Computed values

MgAl2S4 in R-3m by DFT (PBE) => density 2.17 g/cm³, energy above competing phases 29 meV/atom, cohesive energy 4.12 eV/atom
RbBiF6 in R-3 by r2SCAN meta-GGA => volume 16.7 Å³/atom; vs lab value: volume 16.93 Å³/atom (diffraction)
CdZnSi2As4 in I-42m by DFT (PBE) => net moment 0.00 μB/atom
Cs2AuCl4 in Cmmm by HSEsol => theoretical least direct gap 1.46 eV, theoretical band gap with spin-orbit coupling 1.40 eV, density 4.23 g/cm³, energy above competing phases 27 meV/atom
CdGeP2 in Pna21 by r2SCAN+D4 => volume 22.2 Å³/atom; vs lab value: CdGeP2 (I-42d): volume 22.15 Å³/atom (diffraction)
Cr2PtAu in I4/mmm by DFT (PBE) => largest atomic moment 3.00 μB, magnetisation 0.00 T, size of the spin polarisation at Fermi level 0.0 %, lead of parallel spins over the best other order -479 meV per magnetic atom
RaSr2WO6 in R3m by r2SCAN meta-GGA => volume 16.1 Å³/atom
AgCrF5 in C2/c by r2SCAN meta-GGA => theoretical band gap 0.23 eV
Ce2OsIr3Si4 in P-4m2 by DFT (PBE) => net moment 0.11 μB/atom
LaNi2Rh3H6 in P3m1 by r2SCAN meta-GGA => energy of formation -0.29 eV/atom
Na2ScAgBi2 in P-4m2 by HSE06 hybrid DFT => theoretical least direct gap 1.24 eV, theoretical band gap with spin-orbit coupling 0.96 eV
Tl2C15F2 in P1 by HSE06 hybrid DFT => theoretical band gap 0.00 eV